Calculated properties

crystal & space group & case & method & remark & result & measured \\
\hline
gas-phase DI process e⁻ + AlCl(PH₃) → 2e⁻ + AlCl⁺ + PH₃ & - & - & PBE0-D3(BJ)//ωB97X-D3(BJ) & not checked against measurements & thermochemical threshold at 0 K 9.30 eV & - \\
(2×2)-O_fcc/Ir(111) at θ_O = 0.25 & - & surface Ir atom (bonded to 9 Ir, and to O of the adsorbate; 1.2 Å below the adsorbate-free surface's top heavy atom) beside intact adsorbed H2O2, coverage 0.98 per nm² & r2SCAN ΔSCF on r2SCAN+rVV10 geometries & at best metastable, as a reacted form is lower & binding energy of the Ir 4f7/2 photoemission line (zero at the Fermi level, calibrated using one measured line) 60.47 eV; ΔEB(Ir 4f7/2) relative to the substrate line -0.34 eV; Ir 4f7/2 core-level shift excluding final-state screening, relative to the same line of the substrate -0.36 eV; final-state contribution to the Ir 4f7/2 core-level shift relative to the substrate peak 0.02 eV & - \\
180° domain wall on the (314̄0) plane in wurtzite CdS & - & an IDB* with a kink every 3½ cells, whose step moves those kinks, at +3% biaxial strain across the polar axis & HSE06 on r2SCAN+rVV10 geometries & not checked against measurements & domain wall formation energy per unit area 82.3 mJ/m²; activation energy per unit area for moving the entire domain wall one step 34.4 mJ/m² & - \\
clean p(2×2)-reconstructed Si₀.₅Ge₀.₅(100) surface with asymmetric dimers & - & reaction PH2(tBu) → PH2* + tBu* (PH2(tBu) = (tert-butyl)phosphine), 1.22 nm² cell, gas at 10 Pa & transition-state theory on rev-vdW-DF2//r2SCAN+rVV10 & this method missed its lab check on sticking probabilities; a lower path may exist; one random arrangement of the alloy; with estimated vibrations & log10 of the rate constant from the adsorbed state in s⁻¹ at 250 °C -10.6 & - \\
gaseous Sb(NMe2) & - & name: (dimethylamido)antimony & B2GP-PLYP-D3(BJ)//ωB97X-D3(BJ) & not checked against measurements; a ground state's spin is unsure; spin-contaminated & vertical ionization potential 7.02 eV; first adiabatic ionization energy 6.86 eV & - \\
bare Ru(0001) & - & C atom (bonded to 3 H and Si; one of 3 alike) of intact adsorbed SiMe3(OEt), coverage 0.99 per nm² & r2SCAN ΔSCF on r2SCAN+rVV10 geometries & not checked against measurements; at best metastable, as a reacted form is lower & initial-state part of the C 1s shift (relative to C bonded to 3 H and Si in gaseous SiMe3(OEt), after adding the adsorbate-free surface's work function) 1.69 eV & - \\
low-density amorphous InGaZnO₄ (5.53 g/cm³) & - & Zn atom (bonded to 4 O; 3.43 Å from the defect) at interstitial H (charge +1; as a hydroxyl; nearest metals Ga at 2.5 Å, In at 2.7 Å, In at 2.7 Å, In at 2.8 Å and Zn at 3.1 Å) & LAK on r2SCAN geometries & such values missed their lab check; a learned potential made the glass & nuclear quadrupole coupling constant C_Q of ⁶⁷Zn 25.3 MHz & - \\
the aqueous cleavage of the Si-O bond of SiH(SiH3)2-OH (a cluster model of silicon) by F⁻ & - & 3 further explicit waters, etchant at 1 mol/L, associative path & PBE0-D3(BJ)/SMD//B3LYP-D4 & this method missed its lab check & free energy of the pre-reaction complex with respect to the isolated reactants at 25 °C 18.2 kJ/mol; activation free energy from the separated reactants to the first transition state (Si–F bond formation) at 25 °C 49.7 kJ/mol; free energy of the adduct intermediate relative to the isolated reactants at 25 °C 38.8 kJ/mol; ΔG‡ of TS2 (Si–O scission with 2 H transfers, 25 °C) measured from the separated reactants 84.2 kJ/mol; Gibbs free energy of the product complex relative to the separated reactants at 25 °C 39.5 kJ/mol & - \\
initially bare (100)-oriented MgO after a surface uptake of 11.4 × 10¹⁴ HCl/cm² & - & 1.41 nm² cell & r2SCAN+rVV10 & a rebuilt layer, which a real surface needn't reach; from a provisional projection & ⟨ICOHP⟩ of intact O–Mg back bonds, before modification, surface O sites taking up 1 added H -1.45 eV; final-state average ICOHP of the unbroken back bonds to Mg of surface O atoms having 1 added H neighbours -1.22 eV & - \\
gas-phase dissociative ionization e⁻ + AlBr3(NHMe2) → AlBr3⁺ + HNMe2 + 2 e⁻ & - & - & CCSD(T)//ωB97X-D3(BJ) & not checked against measurements & thermochemical threshold at 0 K 12.41 eV & - \\
the reaction SiIOH* → SiOH* + I* on Si-terminated hexagonal MoSi2(10-11) & - & - & rev-vdW-DF2 & this method missed its lab check; the saddle has no imaginary mode on a rigid slab; the barrier may be too low, as DFT didn't follow the whole path & activation energy from the adsorbed reactant 0.41 eV & - \\
α-alumina & - & Pd_Al, net spin 0 μB at charge +1 and 1 μB at charge 0 & DD-r2SCAN & - & (+/0) charge transition level above the VBM 3.65 eV; (+/0) charge transition level below the CBM 6.49 eV & - \\
YAG (YAG) & #230 & Sb_Y, with the pure elements as reservoirs & r2SCAN with HSE06 band edges & not checked against measurements & midgap formation energy 7.82 eV; thermodynamically stable charge state at EF = E_VBM + Eg/2 0.00 e & - \\
Pt2Mo-type VNi₂ & #71 & - & RPBE & - & a-axis lattice constant 2.561 Å; cell length b 3.5846 Å; cell parameter along the c axis 7.684 Å & a = 2.559, b = 3.549, c = 7.641 Å (diffraction, on the paper's own axes) \\
reaction Al(N(CH3)2)(EtCp)* → Al(N(CH3)2)* + (EtCp)* on Al/Ni-terminated NiAl(110) & - & - & r2SCAN+rVV10//rev-vdW-DF2 & the same calculation in rev-vdW-DF2 missed its lab check; no saddle, as the path falls straight to the products & E_max(proposed path) − E(adsorbed reactant) 1.01 eV & - \\
the gas-phase reaction MoO2Br2 + Si(OCH3)(OSiH3)3 → MoO2(CH3O)Br + SiBr(OSiH3)3 & - & second reactant: a molecular model of a methoxy group; surface modeled: silica & CCSD(T)//ωB97X-D3(BJ) & not checked against measurements & heat of reaction ΔH at 298 K 40.4 kJ/mol & - \\
bilayer-stepped 4H-SiC(0001̄), otherwise H-saturated & - & reaction NH3(g) → NH2* + H* (dissociative adsorption; NH2 goes to the Si atom and H to the C atom) at an atom of a step's edge and the lower terrace's nearest (bare Si and bare C), 2.62 nm² cell & r2SCAN+rVV10 & - & length of the newly formed N-Si bond in the product 1.72 Å; length of the newly formed H-C bond in the product 1.10 Å & - \\
tetragonal dihafnium silicide & #140 & Siᵢ & PBEsol + defect scattering theory & not checked against measurements; another form has nearly the same energy & direction-averaged residual resistivity per atomic percent in the dilute limit 36.1 μΩ cm per at.% & - \\
bare Mo(110) surface & - & reaction MoOCl4 → MoOCl3* + Cl* at a full inhibitor layer of trimethoxy(propyl)silane (bound by Si(nPr)(OMe)3 → SiC5H13O2* + CH2O* + ½ H2; 2.0 per nm²), less one molecule per cell,, 1.54 nm² cell & r2SCAN+rVV10 & not checked against measurements & reaction energy from the separated reactants to the adsorbed products -7.64 eV & - \\
non-crystalline Ta₂O₅ with 4.7 surface OH groups per square nanometer & - & tricarbonyl(cycloheptatriene)molybdenum adsorbed, 1.27 nm² cell, gas at 10 Pa & transition-state theory on r2SCAN+rVV10 & not checked against measurements; one patch of a glass that a learned potential made; the slab has a lower form & log10(equilibrium coverage) of the molecularly adsorbed species at 250 °C, as a fraction of sites and with reactions neglected -2.1 & - \\
solid Ti(C8H11)2Cl2 (C8H11 has SMILES Cc1c[c-](C)cc1C) & - & molecular crystal, space group C2/c, 2 formula units per primitive cell & rev-vdW-DF2 & this method missed its lab check on differences between like compounds; this functional's sublimation energies depend on the pseudopotentials & static sublimation energy without vibrational contributions 139.5 kJ/mol; sublimation enthalpy at 298 K from the static energy with a −2RT correction 134.6 kJ/mol; cohesive energy of the crystal relative to unrelaxed molecules 153.6 kJ/mol; energy change on relaxing an isolated molecule from its crystal geometry -14.1 kJ/mol & - \\
the gas-phase dissociative electron attachment e⁻ + SnCl(OH) → Sn(OH) + Cl⁻ & - & - & B2GP-PLYP-D3(BJ)//ωB97X-D3(BJ) & not checked against measurements & thermochemical threshold at 0 K 0.62 eV & - \\
AlBrCl₂ adsorbed on the Al-terminated Al₃Ta(110) surface & - & - & detailed balance with unit sticking on optB88-vdW//rev-vdW-DF2 & the same calculation in rev-vdW-DF2 missed its lab check on binding energies & lg(k_des/s⁻¹) at T = 200 °C -7.1; lg(k_des/s⁻¹) at T = 300 °C -2.9; lg(k_des/s⁻¹) at T = 400 °C 0.0 & - \\
pristine Al(111) & - & surface Al atom (bonded to 9 Al, and to Mo of the adsorbate; level with the adsorbate-free surface's top heavy atom) beside the adsorbed product of the step MoOCl4 → MoOCl3* + Cl*, coverage 0.91 per nm² & r2SCAN ΔSCF on r2SCAN+rVV10 geometries & its lab check passed, but had no case like this; the product may have lower forms & binding energy of the Al 2p3/2 photoemission line (zero at the Fermi level, calibrated using one measured line) 72.37 eV; ΔEB(Al 2p3/2) relative to the substrate line -0.28 eV; Al 2p3/2 core-level shift excluding final-state screening, relative to the same line of the substrate -0.33 eV; final-state contribution to the Al 2p3/2 core-level shift relative to the substrate peak 0.05 eV & - \\